Task: estimate the r²SCAN result for Co₆LiP₄ [P6̄m2].
Answer: mean atomic volume 10.9 Å3/atom

Task: estimate the revPBE result for ordered Al₀.₅In₀.₅GaO₃ [R3].
Answer: mean atomic volume 10.7 Å3/atom

Task: estimate the r²SCAN result for FeB-type titanium monosilicide (uniaxially strained by +1% along [001]).
Answer: mean atomic volume 14.8 Å3/atom

Task: estimate the MACE-MPA-0 (machine-learned potential) result for VAu₄O₄ [I4̄2m] (uniaxially strained by +1% along [001]).
Answer: mean atomic volume 16.1 Å3/atom

Task: estimate the PET-OMat-S (machine-learned potential) result for TaZrCN [P3m1] (-2.4% uniaxial strain along [1-100]).
Answer: mean atomic volume 11.9 Å3/atom

Task: estimate the GGA-PBEsol result for NaH6TeO6F [R3].
Answer: mean atomic volume 9.2 Å3/atom

Q: What does GGA-PBE give for alpha-tungstia [P4/ncc] (biaxially strained by -1.5% in the (100) plane)?
A: The mean atomic volume is 13.8 Å3/atom.
Measurements on unstrained WO3 (P4/ncc) find a volume of 13.74 Å³/atom (diffraction).

Q: What does GGA-PBE give for Ni₉MnSi₂ [P4/mmm]?
A: The mean atomic volume is 10.9 Å3/atom.

Q: What does GFN1-xTB (tight binding) give for Al₄NPAs₂ [R3m]?
A: The mean atomic volume is 19.2 Å3/atom.

Task: estimate the PET-OMAD-S (machine-learned potential) result for HfSi₂N₄ [Cc] (uniaxially strained by -2.4% along [100]).
Answer: mean atomic volume 10.5 Å3/atom

Task: estimate the GGA-PBE result for VWO₄ [Pmma] (uniaxially strained by -1% along [100]).
Answer: mean atomic volume 17.4 Å3/atom

Q: What does PET-OMat-S (machine-learned potential) give for ordered Sc₀.₆₂₅In₀.₃₇₅N [Pmm2] (uniaxially strained by +1.6% along [010])?
A: The mean atomic volume is 12.2 Å3/atom.

Task: estimate the MACE-MPA-0 (machine-learned potential) result for NbSb2 [C2/m] (-0.8% biaxial strain in the (010) plane).
Answer: mean atomic volume 22.6 Å3/atom
In the lab, unstrained NbSb2 (C2/m) shows a volume of 22.25 Å³/atom (130 K, diffraction).

Task: estimate the GGA-PBE result for LaRbS₂ [R3̄m] (biaxially strained by -1% in the (0001) plane).
Answer: mean atomic volume 30.7 Å3/atom
Measurements on unstrained LaRbS2 (R-3m) find a volume of 30.54 Å³/atom (293 K, diffraction).

Q: What does r²SCAN give for SiSn [P3m1]?
A: The mean atomic volume is 27.2 Å3/atom.

Q: What does rSCAN give for aluminium antimonide (AlSb)?
A: The mean atomic volume is 29.4 Å3/atom.
Experiment gives it a volume of 28.86 Å³/atom (diffraction).

Task: estimate the r²SCAN result for ordered NbTi₃Si₃.₅Ge₀.₅ [Pmmm] (pressure: 4 GPa).
Answer: mean atomic volume 14.6 Å3/atom

Task: estimate the GGA-PBE result for La2Mn2O3Se2 [I4/mmm] (no spin).
Answer: mean atomic volume 15.9 Å3/atom

Q: What does MACE-MPA-0 (machine-learned potential) give for BaGeO2S [P4/mmm]?
A: The mean atomic volume is 16.9 Å3/atom.

Q: What does GGA-PBEsol give for ordered Ta₀.₂₅Nb₀.₇₅Si₀.₇₅Ge₀.₂₅ [Pm]?
A: The mean atomic volume is 16.0 Å3/atom.

Task: estimate the PBE+U result for MnLiGeO₄ [P2₁/m].
Answer: mean atomic volume 10.8 Å3/atom

Q: What does LDA give for Mo [Im-3m]?
A: The mean atomic volume is 15.1 Å3/atom.
Measurements on Mo (Im-3m) find a volume of 15.59 Å³/atom (diffraction).

Q: What does PBE+D4 give for AlB₃N₄ [Imm2] (pressure: 4 GPa)?
A: The mean atomic volume is 9.3 Å3/atom.

Task: estimate the LDA result for ZrSiS₄ [Cmmm].
Answer: mean atomic volume 19.0 Å3/atom

Task: estimate the GGA-PBEsol result for NiCo₂Fe₂ [R3m] (uniaxially strained by -1.5% along [112̄0]).
Answer: mean atomic volume 10.7 Å3/atom

Q: What does LDA give for HgCs₂F₄ [I4/mmm]?
A: The mean atomic volume is 20.4 Å3/atom.

Task: estimate the PET-OMat-S (machine-learned potential) result for NbV₂IrO₈ [C2/m].
Answer: mean atomic volume 11.0 Å3/atom

Task: estimate the GGA-PBEsol result for Hg3Zn2SeTe4 [R3m].
Answer: mean atomic volume 30.7 Å3/atom

Q: What does GGA-PBEsol give for InSc₂YN₄ [P2/m] (biaxially strained by +2.25% in the (001) plane)?
A: The mean atomic volume is 12.7 Å3/atom.

Q: What does GGA-PBE give for TiNiSi2 [P4/mmm]?
A: The mean atomic volume is 12.8 Å3/atom.

Task: estimate the GGA-PBEsol result for ordered Cd₀.₅Zn₀.₅Sn₂O₅ [Amm2] (biaxially strained by -2% in the (010) plane).
Answer: mean atomic volume 13.4 Å3/atom

Task: estimate the GGA-PBEsol result for Al₈Au₃Ti [C222].
Answer: mean atomic volume 17.4 Å3/atom